Ta2WS6 [Cm] was studied in PBE+D3(BJ), where its volume equals 18 Å³ per atom.
Within MACE-MPA-0+D3(BJ) (machine-learned potential), ordered W0.5Mo0.5S2 [P-6m2, #187] ((0001) biaxial strain, ε = +0.5%) is found to have a volume of 18 Å³ per atom.
Within PBE+D3(BJ), TaMo3S6Se2 [Imm2, #44] (+1% [100] uniaxial strain) is found to have a volume of 18 Å³ per atom.
Within revPBE, NbSF2 [P4/mmm, #123] ((001) biaxial strain, ε = -4.5%) is found to have a volume of 18 Å³ per atom.
Al2NAs [P3m1, #156] was studied in DFT-LDA, where its volume equals 16 Å³ per atom.
Within GGA-PBE, BaIrAgIn2 [I4mm, #107] is found to have a volume of 26 Å³ per atom.
Co2NiCu2 [Imm2, #44] ((010) biaxial strain, ε = +0.5%) was studied in MACE-MPA-0 (machine-learned potential), where its volume equals 11 Å³ per atom.
InGaAlP3 [Imm2, #44] ((001) biaxial strain, ε = +2%) was studied in GFN1-xTB (tight binding), where its volume equals 24 Å³ per atom.
Within GGA-PBEsol, Pt2AgCu3 [Pm, #6] is found to have a volume of 14 Å³ per atom.
Experimentally, SrSnO3 (Pnma) has a volume of 13.07 Å³/atom (diffraction). Within GGA-PBE, cubic SrSnO3 is found to have a volume of 14 Å³ per atom.
Within optB88-vdW, Bi2Sb2S3Se3 [R3m, #160] is found to have a volume of 28 Å³ per atom.
Measurements on unstrained CuBr (F-43m) find a volume of 23.03 Å³/atom (diffraction). Within PET-OMAD-S (machine-learned potential), gamma-CuBr [F-43m] (+3% biaxial strain in the (001) plane) is found to have a volume of 22 Å³ per atom.
Within rev-vdW-DF2, ordered W0.5Mo0.5O3 [Pm, #6] ((001) biaxial strain, ε = -2%) is found to have a volume of 13 Å³ per atom.
In experiments on WS2 (R3m) at ambient pressure, the volume is 17.74 Å³/atom (diffraction). Within DFT-LDA, 3R-WS2 (under 0.5 GPa) is found to have a volume of 17 Å³ per atom.
NiCu2Al [F-43m] (at 6 GPa) was studied in EAM (force field), where its volume equals 12 Å³ per atom.
When RbGeI3 (Pm-3m) is measured, the volume is 43.07 Å³/atom (diffraction). cubic perovskite RbGeI3 was studied in PET-MAD-S 1.6 (machine-learned potential), where its volume equals 41 Å³ per atom.